Computed values

Q: What does r2SCAN meta-GGA give for cotunnite (PbCl2) in Pnma?
A: The lattice constant a is 7.658 Å, the lattice constant b is 4.550 Å, the lattice constant c is 9.159 Å, the density is 5.788 g/cm³, the mean distance to the nearest neighbour is 2.857 Å and the shortest distance between two atoms is 2.835 Å.
Experiment gives PbCl2 (Pnma) a = 7.605 Å (compiled crystal data, on the paper's own axes) and a density of 5.85 g/cm³ (specific gravity).

Task: estimate the DFT (PBEsol) result for Mg substituting for Zn (next to 5 Pt and 1 Zn) in Pt3Zn3Ge2 in Pm (1 in 12).
Answer: density of states within about 0.4 eV of the Fermi level 0.320 states/eV per atom

Task: estimate the PET-OMAD-S (machine-learned potential) result for the (100) surface plane of B2ScV in Pmn21 (film thickness 6.1 Å).
Answer: surface energy 2.8 J/m²

Q: What does PBE+D3 give for Lu2O3 in P-3m1 (remark: doubtful: it includes the strain energy of another functional's geometry)?
A: The formation energy is -3.5 eV per atom.
In experiments on Lu2O3 (Ia-3), the formation enthalpy is -449.8 kcal/mol (298 K).